First-principles data

Task: estimate the r2SCAN-L result for Sr4NiPtCu2P4 [#44] (+2% (001) biaxial strain).
Answer: volume 21 Å³ per atom

Task: estimate the PBEsol result for Ti2Ru [#63].
Answer: volume 15 Å³ per atom

Task: estimate the vdW-DF-cx result for GaPSSe3 [P1].
Answer: volume 25 Å³ per atom

Q: What does HISS give for TaNbPt2Pd8 [#12]?
A: The volume is 15 Å³ per atom.

Q: What does PBEsol give for Cs2MgI2Cl2 [#139] (under uniaxial strain of -0.75% in the [100] direction)?
A: The volume is 36 Å³ per atom.

Task: estimate the PET-MAD-S 1.6 (machine-learned potential) result for YScInGaN4 [#6].
Answer: volume 15 Å³ per atom

Task: estimate the r2SCAN+D3(BJ) result for Ga4TeSeS2 [#8].
Answer: volume 25 Å³ per atom

Q: What does r2SCAN+rVV10 give for Al3AsSb2 [#119]?
A: The volume is 27 Å³ per atom.

Task: estimate the rVV10 result for Al2Ga2TeSe2S [#6].
Answer: volume 27 Å³ per atom

Q: What does PET-MAD-S 1.6 (machine-learned potential) give for PbHg4Se2Te3 [I-4m2]?
A: The volume is 35 Å³ per atom.

Task: estimate the PBEsol result for AlGa3SbAs3 [#6].
Answer: volume 24 Å³ per atom

Q: What does HSE06 give for K2NaBi [F-43m]?
A: The volume is 35 Å³ per atom.

Task: estimate the PET-MAD-S 1.6 (machine-learned potential) result for GaB2 [#191].
Answer: volume 10 Å³ per atom

Q: What does MACE-MPA-0 (machine-learned potential) give for Hf3WCN3 [Amm2]?
A: The volume is 11 Å³ per atom.

Q: What does r2SCAN give for VRuCo2 [#123]?
A: The volume is 12 Å³ per atom.

Task: estimate the LDA result for Nb2CoIr [#123].
Answer: volume 14 Å³ per atom

Task: estimate the r2SCAN result for ScPt2Cu [#139].
Answer: volume 15 Å³ per atom

Q: What does PBEsol give for trirutile ZnTa2O6 (under uniaxial strain of -1.5% in the [001] direction)?
A: The volume is 11 Å³ per atom.
Experiment gives unstrained ZnTa2O6 (Pbcn) a volume of 11.32 Å³/atom (diffraction).

Q: What does PBEsol give for Cu2ZnSnSe4 [#121]?
A: The volume is 23 Å³ per atom.
As measured, it has a volume of 22.93 Å³/atom (diffraction).

Q: What does vdW-DF3-opt1 give for MgScCuZn [#216]?
A: The volume is 16 Å³ per atom.

Q: What does PET-MAD-S 1.6 (machine-learned potential) give for RbCdBiI6 [#149]?
A: The volume is 48 Å³ per atom.

Q: What does HSE12 give for YTaAs [#139]?
A: The volume is 20 Å³ per atom.

Task: estimate the PBEsol result for rhombohedral LaFeO3 (under 7.5 GPa) (remark: doubtful).
Answer: volume 11 Å³ per atom
Measurements on LaFeO3 (Pnma) at ambient pressure find a volume of 12.14 Å³/atom (275 K, diffraction).

Q: What does PBEsol give for Ta4Au [#87] (+1% (110) biaxial strain)?
A: The volume is 18 Å³ per atom.